rhombohedral N₈P₃V₃ (space group R-3m, no. 166), no spin by PBE -> shear modulus 213 GPa, modulus of elasticity in tension 510 GPa
monoclinic GaO₄Sb (space group P2₁/c, no. 14) by r2SCAN -> enthalpy of formation -1.79 eV/atom
triclinic thallium indium telluride Tl₄InTe₃ (space group P1, no. 1) by PBEsol -> volume 30.3 Å³ per atom
Hf3Nb2Ga3B (space group P63/mcm) by r2SCAN -> energy above the convex hull of competing phases 17 meV per atom, total DOS at the Fermi energy 0.72 per eV per atom
monoclinic MnPS₄ (space group C2/m, no. 12) by r2SCAN+rVV10 -> largest atom-resolved magnetic moment 3.68 μ_B, μ_0M_s 0.38 T, absolute value of the spin polarization at EF 100 %, FM stabilisation energy against the most favourable competing order 11 meV per magnetic atom
Ti2OsCu3Al2 (space group Pn-3m) by PBE -> volume 14.0 Å³ per atom
Ba2TiReO6 (space group Fm-3m) by r2SCAN -> μ_0M_s 0.00 T
Mo3P (space group I-42m) by r2SCAN -> volume 14.4 Å³ per atom; vs measured: volume = 14.46 Å³/atom (173 K, diffraction)
monoclinic europium iridium silicide Eu₂Ir₂Si (space group C2/c, no. 15) by r2SCAN -> volume 21.1 Å³ per atom
orthorhombic barium yttrium indium sulfide Ba₂YInS₅ (space group Cmc2₁, no. 36) by PBE -> density ρ 4.30 g cm⁻³, cohesive energy Ec 4.59 eV/atom
tetragonal barium cerium fluoride Ba₂CeF₈ (space group I4/mmm, no. 139) by r2SCAN -> density ρ 4.28 g cm⁻³, energy above the convex hull of competing phases 43 meV per atom, cohesive energy Ec 5.47 eV/atom
tetragonal F₃K₅Na₂O₂ (space group I4/mmm, no. 139) by r2SCAN -> density ρ 2.54 g cm⁻³, cohesive energy Ec 3.29 eV/atom